ordered In₀.₂₅Al₀.₇₅N [P3m1] by DFT (PBEsol) => cell volume per atom 11.6 Å3/atom
TiBa₂SiO₆ [Fm3̄m] by r²SCAN+D3(BJ) => GH 130.5 GPa, VRH Young's modulus 321.3 GPa, stiffness matrix element C11 311.4 GPa, stiffness matrix element C12 143.1 GPa, stiffness matrix element C44 175.2 GPa
MnP-type NiSi [Pnma] by r2SCAN meta-GGA => maximum first-shell Ni–neighbour separation r_max 2.685 Å
Al₂CdPdLi₄ [R3m], on the lattice of Li4PdCdIn2 by DFT (PBE) => average distance from each atom to its closest neighbor 2.720 Å, mean distance d_avg of the 14 nearest atoms from the Al site 3.051 Å
TaBiCd₂O₆ [R3̄], -3% biaxial strain in the (0001) plane, other dimensions held by MACE-MPA-0 (machine-learned potential) => ΔE vs. the undeformed cell 31.79 meV/atom, average of the two in-plane principal stresses (tension taken as positive) -12.92 GPa
Na3LiS4 [P-3m1], +2.4% biaxial strain in the (0001) plane, other dimensions held by DFT (PBEsol) => average distance from each atom to its closest neighbor 2.515 Å, d_min(Na–first shell) 2.803 Å, maximum first-shell Na–neighbour separation r_max 2.967 Å
Cd3SSeTe [Cm] by mBJ => theoretical E_gap 1.19 eV
SnBaO₃ [P6₃/mmc] by PET-OMat-S (machine-learned potential) => cell volume per atom 17.1 Å3/atom; vs experiment: SnBaO3 (Pm-3m): volume 13.87 Å³/atom (diffraction)
Cs₂GeCl₆ [Fm3̄m] by DFT (PBEsol) => low-frequency dielectric constant 5.8
SnPd₂Au [Ama2] by DFT (PBE) => cell volume per atom 17.5 Å3/atom
ordered HgS₀.₅Se₀.₅ [P3m1] by DFT (PBE) => lowest zone-center optical phonon frequency (negative if imaginary) 22.71 1/cm
TiZnNSb [P3m1] by DFT (PBE) => cell volume per atom 17.8 Å3/atom
hcp Al [P6₃/mmc], started as hcp by PW91 (remark: doubtful: it includes the strain energy of another functional's geometry) => total energy with respect to the P63/mmc structure 18.70 meV/atom
TiC₃O₈ [C2/m] by MACE-MPA-0 (machine-learned potential) => E_form -0.43 eV per atom
SnO [Pmn2₁], +1% uniaxial strain along [001] by rSCAN => harmonic mean of the directional hole effective masses 0.853 m_0
ordered In₀.₂Ga₀.₈P [I4̄], on the lattice of InGa4As5 by PBEsol0 => theoretical E_gap 2.09 eV